compound; symmetry; case; method; remark; result; experiment
MnFeOs3(001) surface; No. 63; slab: large; RPBE; -; "RPBE adsorption energy of N -0.94 eV; RPBE adsorption energy of O -0.61 eV; ΔE_N* − ΔE_O* (RPBE) -0.33 eV"; -
LiAlGe2N4; No. 121; -; hybrid DFT (HSE06); -; calculated VBM–CBM gap 4.0 eV; -
Hf8N8Te9(0001) surface; No. 166; -; DFT (r2SCAN); -; E_surf 0.1 J m-2; -
SnWO4; Pnna; (010) surface; DFT (r2SCAN); may be polar; E_surf 2.0 J m-2; -
La3Mg3Ni2Zn; P-62m; (10-10) surface, no spin; DFT (r2SCAN); -; work function 2.5 eV; -
Cs2Ba2Te3; I213; -; r2SCAN+rVV10; -; "theoretical density 5.03 g cm⁻³; decomposition energy (negative if stable) 60 meV per atom; cohesive energy (E_coh) 3.62 eV/atom"; -
La2Ir5Ga2; No. 166; -; DFT (r2SCAN); -; calculated VBM–CBM gap 0.0 eV; -
Co2GaAl; Fm-3m; (331) surface; DFT (r2SCAN); -; E_surf 2.2 J m-2; -
CsPaTeO6; No. 74; neutral O vacancy (V_{O}); DFT (r2SCAN); -; vacancy-induced Δμ_tot 0.00 μB; -
Pt2Ga; Fm-3m; -; DFT (r2SCAN); -; volume per atom 16 Å^3/atom; Pt2Ga (Pmma): volume 14.74 Å³/atom (diffraction)
Ca7BeMn8Te8O48; No. 1; -; r2SCAN+U; the magnetic order is undecided; "highest magnetic moment on any atom 3.40 μB; magnetization 0.16 T; energy gain of the FM state over the most stable alternative spin configuration 0.0 meV per magnetic atom"; -
Th8Zn5Ga3Si10(0001) surface; No. 156; -; DFT (r2SCAN); -; E_surf 0.7 J m-2; -
Mo4CrAs4; No. 87; -; DFT (PBEsol); -; "highest magnetic moment on any atom 0.90 μB; magnetization 0.00 T; Fermi-level spin polarization magnitude 0.00 %; energy gain of the FM state over the most stable alternative spin configuration -11 meV per magnetic atom"; -
KSi3P2; No. 12; -; r2SCAN+rVV10; -; "theoretical density 2.32 g cm⁻³; decomposition energy (negative if stable) 5 meV per atom; cohesive energy (E_coh) 4.09 eV/atom"; -
HgW7F48; No. 6; -; r2SCAN+rVV10; -; magnetic moment per atom 0.0 μB per atom; -
LaInTeO6; No. 163; -; DFT (r2SCAN); -; volume per atom 14 Å^3/atom; -
Sc13Hf15N29; Cm; -; r2SCAN+rVV10; -; magnetic moment per atom 0.0 μB per atom; -
Ti2Co2GeTe; No. 115; -; DFT (r2SCAN); -; volume per atom 16 Å^3/atom; -
Ba8Zr3Ta4O24; No. 139; -; DFT (r2SCAN); -; "theoretical density 7.18 g cm⁻³; decomposition energy (negative if stable) 27 meV per atom; cohesive energy (E_coh) 6.82 eV/atom"; -
Cs4Ni2Te5S; No. 6; -; evGW0; -; calculated VBM–CBM gap 1.1 eV; -
Ga23Ge2As11P12; No. 156; spin-restricted; hybrid DFT (HSE06); -; calculated VBM–CBM gap 0.2 eV; -
CdZnSeS; Pmc21; -; r2SCAN+rVV10; -; "theoretical density 5.06 g cm⁻³; decomposition energy (negative if stable) 43 meV per atom; cohesive energy (E_coh) 3.00 eV/atom"; -
Co16Ni13(110) surface; No. 217; -; DFT (r2SCAN); -; "adsorption energy of H2O calculated with the r²SCAN functional -0.62 eV; adsorption energy of NH3 calculated with the r²SCAN functional -0.97 eV; E_ads(H2O) − E_ads(NH3) (r2SCAN) 0.34 eV"; -
Sc2Hf3N5; No. 139; -; DFT (r2SCAN); -; magnetic moment per atom 0.0 μB per atom; -
Nb9As4S8(0001) surface; No. 189; -; DFT (r2SCAN); -; work function 5.7 eV; -
AcGaO3; No. 221; -; DFT (r2SCAN); -; enthalpy of formation -3.0 eV/atom; -
AcNb3O9; No. 33; -; hybrid DFT (HSE06); -; calculated VBM–CBM gap 3.7 eV; -
La8Sc7HfO24; No. 2; -; DFT (r2SCAN); -; "modulus of rigidity (G) 82 GPa; modulus of elasticity in tension 211 GPa"; -
Sr5NiPt2Zn2; Cmcm; -; DFT (r2SCAN); -; bulk modulus B 36 GPa; -
HfGe; No. 62; -; DFT (r2SCAN); -; magnetic moment per atom 0.0 μB per atom; -
NaAlSi; No. 129; -; DFT (r2SCAN); -; enthalpy of formation -0.2 eV/atom; -
ordered Sr0.25Ca0.75O; No. 221; -; DFT (r2SCAN); -; enthalpy of formation -3.1 eV/atom; -